Benchmark for titanite-type CaSi2O5

### Bulk modulus
| source | value | notes |
|---|---|---|
| r2SCAN+rVV10, Reuss's bound, as under hydrostatic pressure | 178 GPa | calculated |
| vdW-DF2 | 155 GPa | calculated |
| r2SCAN, Reuss's bound at 300 K | 169 GPa | calculated |
| vdW-DF-cx | 170 GPa | calculated |
| PET-OMat, Reuss's bound at 300 K, on a structure that the potential relaxed and DFT didn't | 150 GPa | calculated |
| rev-vdW-DF2, Reuss's bound, as under hydrostatic pressure | 162 GPa | calculated |
| HSEsol | 186 GPa | calculated |
| PBE0 | 180 GPa | calculated |
| PBE | 161 GPa | calculated |
| PBEsol | 170 GPa | calculated |
| r²SCAN | 181 GPa | calculated |
| LDA | 182 GPa | calculated |
| HSE06, Reuss's bound, as under hydrostatic pressure | 172 GPa | calculated |
| RPBE, Reuss's bound, as under hydrostatic pressure | 145 GPa | calculated |
| measured | 178.2 GPa | titanite A2/a, isothermal, A2/a phase stable above about 0.2 GPa, K' fixed at 4, high-pressure X-ray diffraction |

### Volume
| source | value | notes |
|---|---|---|
| revPBE | 10.57 Å³/atom | calculated |
| r2SCAN+D3(BJ)-ATM | 9.969 Å³/atom | calculated |
| r2SCANh | 9.97 Å³/atom | calculated |
| PBE | 10.36 Å³/atom | calculated |
| PET-OMat-S+D3(BJ) (machine-learned potential) | 10.13 Å³/atom | calculated |
| optB86b-vdW | 10.15 Å³/atom | calculated |
| LDA | 9.76 Å³/atom | calculated |
| HSE06 | 10.05 Å³/atom | calculated |
| HSEsol | 9.85 Å³/atom | calculated |
| LAK | 10.11 Å³/atom | calculated |
| r²SCAN | 10.04 Å³/atom | calculated |
| BLYP | 10.58 Å³/atom | calculated |
| vdW-DF-cx | 10.1 Å³/atom | calculated |
| PBE0 | 10.04 Å³/atom | calculated |
| measured | 10.00 Å³/atom | diffraction |